First-principles data

DFT (r2SCAN) run on Au3InO6 [#12] finished: mean atomic volume = 13.8 Å³/atom
DFT (r2SCAN) run on GeSb4As3 [R3m] finished: mean atomic volume = 26.7 Å³/atom
DFT (r2SCAN) run on Al2O12Si3Sr3 [#230] finished: mean atomic volume = 11.2 Å³/atom; vs observed: volume 10.96 Å³/atom (diffraction)
r2SCAN+rVV10 run on Al2CsKO4 [#61] finished: mean atomic volume = 15.4 Å³/atom